First-principles data

PBEsol gives wurtzite gallium arsenide (space group P6_3mc) a crystallographic density D_x of 5.292 g/cc, a mean nearest-neighbour (NN) spacing of 2.449 Å, a unit cell dimension a of 3.991 Å, a lattice parameter c of 6.580 Å and an avg. NN distance at the As site (4 neighbors) of 2.452 Å. Measurements on it find a = 3.989, c = 6.564 Å (powder). Measurements on GaAs (cubic, F-43m) find a density of 5.32 g/cm³ (298 K).
PET-OMat-S (machine-learned potential) predicts that BaFe2TiO6 (space group P4/mmm) has a volume of 11.9 A^3/atom.
vdW-DF-cx gives WMoN2 (space group Pmm2) (-0.75% uniaxial strain along [100]) a volume of 10.1 A^3/atom.
PBEsol gives Ti3B2Si (space group P6_3/mmc) a calculated band-gap energy of 0.00 eV.
PBE predicts that CuTe (copper monotelluride) (space group F-43m) has a C44 of 11.86 GPa, a Poisson's ratio from the Hill-averaged bulk and shear moduli of 0.436, a longitudinal sound velocity v_l (polycrystalline) of 3.246 km s⁻¹, an aggregate shear-wave velocity V_S of 1.093 km s⁻¹ and a Θ_D (elastic) of 125.6 K.
PBEsol predicts that a sheet of YNbSe6 has a formation energy from the elements of -0.88 eV atom⁻¹.
r²SCAN predicts that Ba2BiNbO6 (space group Amm2) has a crystallographic density D_x of 6.602 g/cc, a mean nearest-neighbour (NN) spacing of 2.142 Å, a unit cell dimension a of 8.287 Å, a unit cell dimension b of 6.345 Å, a lattice parameter c of 6.434 Å and an avg. NN distance at the Ba site (3 neighbors) of 2.769 Å.
WC gives Pb2ZrSnO6 (space group P4/mmm) (at 8 GPa) a calculated band-gap energy of 2.39 eV.
revPBE gives cubic perovskite GeTiO3 a formation energy from the elements of -1.84 eV atom⁻¹.
PBE+D3(BJ) predicts that GaB3N2P2 (space group Imm2) (+1.6% biaxial strain in the (010) plane, other dimensions held) has an E_strained − E_unstrained of 7.060 meV per atom and an average in-plane stress (σ_xx + σ_yy)/2 (tensile > 0) of 4.739 GPa.
PBEsol predicts that HfSi3C2Ge2 (space group Cm) has a volume of 14.5 A^3/atom.
PBE+U gives CsMgGdS3 (space group Cmcm) a unit cell dimension a of 4.169 Å, a unit cell dimension b of 15.65 Å and a lattice parameter c of 10.96 Å.
LAK gives NbMo (space group Pm-3m) a volume of 17.4 A^3/atom.
revPBE predicts that Cr2VWMn4 (space group R-3m) (+2.25% biaxial strain in the (0001) plane) has a density of states within about 0.2 eV of the Fermi energy of 1.365 states/eV per atom.
rigid-ion Morse (force field) predicts that TiSi2O6 (space group C2) (-1.6% biaxial strain in the (001) plane) has an E_strained − E_unstrained of 1.587 meV per atom and an average in-plane stress (σ_xx + σ_yy)/2 (tensile > 0) of -1.141 GPa.
PBE gives Na2KS3 (space group Amm2) a formation energy from the elements of -0.85 eV atom⁻¹.